Simulation summary

| compound | symmetry | system | experimental value | theory | remark | result |
|---|---|---|---|---|---|---|
| TiSiC2 | #156 | vanadium substitutional on Ti (site 2 of 3), 1 out of 9 | - | PBEsol | doubtful | net spin magnetisation per cell 1.001 μ_B |
| alpha-cristobalite SiO2 | P41212 | (100) surface, 5.1 Å film | SiO2 (amorphous): ionisation energy 9.4 eV | PBE | - | E_vac − E_VBM 8.53 eV |
| Li2ClF | P4/mmm | - | - | r2SCAN | - | average volume per atom 12.9 Å³ per atom |
| RbF | #225 | - | volume 22.43 Å³/atom (diffraction) | LDA | - | average volume per atom 20.4 Å³ per atom |
| D019 Ti3Sn | P63/mmc | (0001) surface, 7.0 Å film | - | SevenNet-l3i5 (machine-learned potential) | - | surface energy 1.14 J/m² |
| InGaAl2N4 (100) | #82 | 11.4-Å-thick slab | - | HSEsol | - | E_vac − E_VBM 5.31 eV |
| SnGeO4 (100) | #65 | 13.1-Å-thick slab | - | PBE0@PBE | - | calculated band-gap energy 2.88 eV |
| Hf4NbC3N2 | Imm2 | (010) surface, 4.5 Å film | - | r2SCAN | doubtful | DOS within ~0.2 eV of E_F 0.194 states/eV per atom |
| rhombohedral Sb2Te3 | #166 | I substitutional on Te (3-fold site), 1 out of 21 | - | PBE+D3(BJ) | - | lattice parameter along the a axis 4.313 Å; lattice parameter c 29.86 Å; average nearest-neighbor distance at the 3-coordinate dopant site 3.213 Å; change in cell volume per atom 0.836 % |
| Cs2O (11-20) | #166 | 4.3-Å-thick slab | - | AM05 | - | surface energy 0.13 J/m² |
| perovskite KNiF3 | - | Ba substitutional on K, Ba doping level: 25% | - | AM05+U | doubtful: the cells may be in different spin or electronic states, so their differences needn't come from the stated change | net spin magnetisation per cell 7 μ_B |
| TiSn3O8 | C222 | neutral Ti-on-Sn antisite (site 1 of 2), 36-atom cell, from the pure elements | - | SevenNet-0 (machine-learned potential) | - | E_f -3.99 eV |